Simulation summary

According to revTPSS, cubic Co₄Ga₄Ho₃ in #217 has a density of 9.13 g/cc and a D(EF) of 0.76 per eV per atom.
According to r2SCAN+rVV10, the rhombohedral BiSSbTe₂ (112̄0) surface in #160 has a surface formation energy of 0.49 J/m2.
At the r2SCAN+rVV10 level, Pb2As2S5 in P21 shows an average volume per atom of 23.8 A^3/atom. In the lab, it shows a volume of 23.64 Å³/atom (diffraction).
At the HSE06 level, triclinic LuMoO₄ in #2 shows a calculated electronic band gap of 1.96 eV.
At the r2SCAN level, the alpha-magnesium silver antimonide (001) surface shows a surface formation energy of 0.50 J/m2.
According to derived from HSE06, and from the study of doping limits (r2SCAN, against HSE06's band edges), rhombohedral Ga₄HgSb₄Te in #160 has a Fermi energy range ΔEF between the two doping limits of 0.43 eV.
According to r2SCAN, the orthorhombic InNb₁₂Sn₃ (212) surface in #47 has a surface formation energy of 1.95 J/m2.
According to r2SCAN, Ti4Sb3 in I-43d has an average volume per atom of 19.6 A^3/atom.